compound  space group  system  functional  remark  result  measured
kesterite copper zinc tin selenide  -  biaxially strained by -1.2% in the (001) plane  DFT (PBEsol)  -  volume 23 Å^3/atom  unstrained Cu2ZnSnSe4 (I-42m): volume 22.93 Å³/atom (diffraction)
trigonal GeBi2Sb2Se7  No. 156  -  HSE06@PBE  doubtful: the step to a band edge, which was taken from another method's bands, may not hold here  theoretical E_g (direct) 0.288 eV  -
orthorhombic lanthanum yttriate (LaYO3)  No. 62  -  CHGNet 0.3.0 (machine-learned potential)  -  volume 16 Å^3/atom  -
CuIn5O8  F-43m  +1% uniaxial strain along [001]  r2SCAN meta-GGA  -  volume 13 Å^3/atom  -
dhcp aluminium  No. 194  -  DFT (PBEsol)  -  mean density of states in a window of roughly ±0.2 eV centred on E_F 0.407 states/eV per atom; average electron speed at the Fermi level 12.66 10⁵ m/s  -
cubic Ca3In  No. 225  biaxially strained by +1% in the (001) plane  SCAN  -  mean density of states in a window of roughly ±0.2 eV centred on E_F 0.687 states/eV per atom; average electron speed at the Fermi level 4.298 10⁵ m/s  -
rhombohedral LiMoS2  No. 166  -  DFT (PBEsol)  -  mean density of states in a window of roughly ±0.2 eV centred on E_F 0.570 states/eV per atom; average electron speed at the Fermi level 3.842 10⁵ m/s  -
rhombohedral Mo6Cr6Fe  No. 166  -  DFT (PBE)  -  largest on-site spin moment 0.000 Bohr magnetons  -